First-principles data

Crystal & Space group & System & Theory & Remark & Result & experiment \\
\hline
Ga$_6$Co$_5$Fe & Immm, #71 & - & SOGGA & doubtful: it includes the strain energy of another functional's geometry & formation energy from the elements -0.36 eV atom⁻¹ & - \\
Al$_5$InP$_6$ & C222, #21 & -2.25% biaxial strain in the (001) plane & DFT-PBEsol & - & harmonic average of the effective mass of holes over crystal directions 0.340 m₀; E(ε) − E(0) 8.366 meV/atom; average in-plane normal stress (+ tensile, − compressive) -2.862 GPa & - \\
GaCsTe$_2$ & Ama2, #40 & - & PET-OMAD-S (machine-learned potential) & - & lowest q = 0 optical phonon frequency ν$_{opt}$ (minus sign if imaginary) 17.81 cm^-1 & - \\
Al$_2$InBAs$_4$ & Cm, #8 & - & DFT-PBEsol & - & formation energy from the elements -0.08 eV atom⁻¹ & - \\
BaFe2N4O14 & C2/c & - & DFT-PBEsol & - & net magnetic moment μ 0.31 μB/atom & - \\
Mg5TeSe4 & Immm & +1% biaxial strain in the (100) plane & CHGNet 0.3.0 (machine-learned potential) & - & volume 22.3 Å3/atom & - \\
TaLaN$_2$O & P2$_1$/c, #14 & - & MVS & - & theoretical minimum direct band gap 2.060 eV & TaLaN2O (alloy, Imma): band gap = 2.0 eV (optical measurement) \\
Sr2Ca2Mg2P2BiSb & Cm & - & BLYP & - & m$_e$* 0.30 m₀ & - \\
Zn$_3$CuPt$_4$ & I4/mmm, #139 & - & DFT-r2SCAN & - & cell parameter a 4.016 Å; lattice parameter c 13.90 Å; mass per unit volume 15.40 g/cc; avg. NN distance r$_{NN}$ 2.652 Å & - \\
CuO (cupric oxide) & Cmce, #64 & +1% uniaxial strain along [100] & DFT-PBEsol & - & DOS near E$_F$ (about ±0.2 eV) 0.775 states/eV per atom; E(ε) − E(0) 0.726 meV/atom; uniaxial stress σ (positive in tension) 1.949 GPa & - \\
RuCr$_3$Nb$_2$ & R-3m, #166 & - & MACE-MPA-0 (machine-learned potential) & - & Voigt–Reuss–Hill shear modulus 66.58 GPa; modulus of elasticity (Hill average) 179.9 GPa; stiffness matrix element C11 270.8 GPa; stiffness matrix element C12 150.3 GPa; stiffness matrix element C13 160.9 GPa; stiffness matrix element C33 345.6 GPa & - \\
Sn3SbO4F3 & R3 & - & DSH & - & theoretical VBM–CBM gap 4.58 eV & - \\
Ru$_2$DyBP & Cmcm, #63 & - & DFT-PBEsol & - & formation energy from the elements -0.72 eV atom⁻¹ & - \\
SnO$_2$ (tin dioxide) & P2$_1$/c, #14 & - & DFT (LDA) & - & m$_e$* 0.20 m₀ & SnO2 (P42/mnm): electron mass = 0.3 m_e (density-of-states) \\
NbW2MoS8 & P3m1 & - & r²SCAN+rVV10 & - & DOS near E$_F$ (about ±0.4 eV) 0.195 states/eV per atom & - \\
AuCu2GaTe4 & Pmm2 & - & DFT-HSE06 & - & DOS near E$_F$ (about ±0.4 eV) 0.459 states/eV per atom & - \\
Cu$_7$Au$_3$ & C2/m, #12 & +2.4% uniaxial strain along [100], other dimensions held & DFT-r2SCAN & doubtful & E(ε) − E(0) 5.209 meV/atom & - \\
MnSrSb$_2$ & P4/nmm, #129 & +0.75% biaxial strain in the (001) plane & DFT-PBEsol & - & net magnetic moment μ 0.00 μB/atom & - \\
Al$_4$Pt$_3$IrSr$_2$ & P-4m2, #115 & - & DFT-HSE06 & - & DOS near E$_F$ (about ±0.2 eV) 0.318 states/eV per atom; Voigt–Reuss–Hill shear modulus 43.35 GPa; modulus of elasticity (Hill average) 114.8 GPa; stiffness matrix element C11 163.2 GPa; stiffness matrix element C12 81.43 GPa; stiffness matrix element C13 86.14 GPa & - \\
Sc3Ir2Ag3 & P-62m & - & DFT-HSE06 & - & lowest q = 0 optical phonon frequency ν$_{opt}$ (minus sign if imaginary) 68.06 cm^-1 & - \\
Mg2Hg2ZnSe5 & Imm2 & on the lattice of Mg2Cd2ZnSe5 & r²SCAN-L & - & theoretical minimum direct band gap 0.916 eV & - \\
ZnPtRhTa & I-4m2, #119 & - & DFT-PBEsol & - & formation energy from the elements -0.61 eV atom⁻¹ & - \\
WMoBaO$_6$ & P312, #149 & - & DFT-r2SCAN & - & cell parameter a 5.367 Å; lattice parameter c 5.589 Å; mass per unit volume 6.111 g/cc; avg. NN distance r$_{NN}$ 2.033 Å & - \\
CaGe$_4$O$_9$ & C2, #5 & - & WC & doubtful: the differences between the cells may be largely numerical noise or rounding & m$_e$* 0.35 m₀ & - \\